First-principles data

Compound, Symmetry, System, Theory, Remark, Volume [Å³/atom], observed
strontium beryllium oxide SrBe₃O₄, P6̄2c, -, GGA-PBE, -, 10, volume 10.21 Å³/atom (diffraction)
Nb₃Rh intermetallic, Pm3̄n, -, GGA-PBE, -, 17, volume 16.73 Å³/atom (diffraction)
La2GeI2, R-3m, -, r2SCAN+rVV10, -, 38, volume 37.51 Å³/atom (diffraction)
defect chalcopyrite HgGa₂Se₄, I4̄, "biaxial ε∥ = -3%, (110) plane", r²SCAN, -, 25, -
Sc₄RuZnGa₂ intermetallic, R3̄m, -1.5% strain applied along the [0001] axis, GGA-PBEsol, -, 17, -
cadmium indium tin antimonide CdIn₂SnSb₄, Cm, -, PET-OMAD-S (machine-learned potential), -, 34, -
aluminum tantalum oxide AlTaO₄, C2/m, -, SevenNet-l3i5+D3(BJ) (machine-learned potential), -, 12, volume 11.73 Å³/atom (diffraction)
Sn₂CGe, R3m, -, PET-OMAD-S (machine-learned potential), -, 22, -
niobium titanium germanide Nb₃Ti₂Ge₃, P6₃/mcm, -, PET-OMat-S (machine-learned potential), -, 16, -
rhombohedral Sb₂Se₃, -, -, MACE-MPA-0+D3(BJ) (machine-learned potential), -, 26, Sb2Se3 (Pnma): volume 26.92 Å³/atom (diffraction)
4H-SrMnO₃, P6₃/mmc, +1.6% strain applied along the [11̄00] axis, CHGNet 0.3.0 (machine-learned potential), not the ground state, 12, unstrained SrMnO3 (P63/mmc): volume 11.64 Å³/atom (diffraction)
Sn₃S₄Se₂, Cm, "biaxial ε∥ = -2.25%, (001) plane", PET-OMAD-S+D3(BJ) (machine-learned potential), -, 21, -
ordered Sn₀.₅Ge₀.₅O₂, I4₁/a, -, SevenNet-l3i5 (machine-learned potential), -, 11, -
W, -, "biaxial ε∥ = -0.75%, (110) plane", PW91, -, 16, unstrained W (Im-3m): volume 15.85 Å³/atom (diffraction)
InAl₂GaPAs₃, Pm, "biaxial ε∥ = +1%, (001) plane", MS2, -, 24, -
titanium gallium tin germanide Ti₂Ga₂SnGe, P4mm, "biaxial ε∥ = -1.2%, (001) plane", GGA-PBEsol, -, 17, -
calcium titanium tin oxide Ca₂TiSnO₆, Pmm2, P = 8 GPa, PET-OMAD-S (machine-learned potential), -, 12, -
TaReS3Se, P3m1, -, PBE+D3(BJ), -, 18, -
tantalum vanadium oxide TaVO₅, Cm, -, MACE-MPA-0+D3(BJ) (machine-learned potential), -, 13, TaVO5 (Pnma): volume 16.19 Å³/atom (diffraction)
ordered Zr₀.₂₅Ti₀.₇₅Se₂, P4̄m2, "biaxial ε∥ = +2%, (100) plane", MACE-MPA-0 (machine-learned potential), -, 25, -
silver lead oxide Ag₅Pb₂O₆, P3̄1m, -1.2% strain applied along the [0001] axis, GGA-PBE, -, 16, unstrained Ag5Pb2O6 (P-31m): volume 15.13 Å³/atom (diffraction)
magnesium iodide MgI₂, R3̄m, -, revPBE+D3, -, 35, "MgI2 (P-3m1): volume 34.18 Å³/atom (150 K, diffraction)"
ordered Zn₀.₇₅Hg₀.₂₅Se, Pm, "biaxial ε∥ = -1%, (010) plane", MACE-MPA-0+D3(BJ) (machine-learned potential), -, 24, -
Co3Ni2Si10, R-3m, -2% uniaxial strain along [1-100], r²SCAN, -, 13, -
Li3CuO3, P42/mnm, -1.5% biaxial strain in the (001) plane, GGA-PBE, -, 10, -
strontium tin titanium oxide Sr₂SnTiO₆, Pmm2, -, MACE-MPA-0 (machine-learned potential), -, 13, -
lithium tantalum niobium oxide Li₂TaNbO₆, R3, -, LAK, -, 11, -
PdPtBr4, Pc, -, GGA-PBEsol, -, 27, -
Li₄AuInSn₂ intermetallic, R3̄m, -, PBE+D3(BJ), -, 17, -
Mg₂GeHgO₄, R3m, -, SevenNet-l3i5 (machine-learned potential), doubtful: it relaxed to a cell whose proportions differ from the given one's by over 8%, 13, -
CuFeV4O12, P-1, +0.5% uniaxial strain along [100], CHGNet 0.3.0 (machine-learned potential), -, 13, -
ordered GaP₀.₅Sb₀.₅, P4̄m2, "biaxial ε∥ = +1.2%, (001) plane", GGA-PBE, -, 26, -